{"compound": "Ca2FeO3Cl", "space_group": "P4/nmm", "system": "biaxially strained by -2% in the (001) plane", "experiment": "Ca2FeO3Cl (P4/nmm): ordered moment = 3.89 μB (for Fe, at 4 K, by neutron diffraction, on a powder)", "method": "r²SCAN", "near-Fermi-level density of states (DOS, window half-width ≈ 0.4 eV) [states/eV per atom]": 0.209, "spin polarization around the Fermi energy [%]": -68.44, "largest local spin magnetic moment μ_spin [Bohr magnetons]": 3.885, "strain energy [meV per atom]": 8.071, "average in-plane stress (σ_xx + σ_yy)/2 (tensile > 0) [GPa]": -4.417}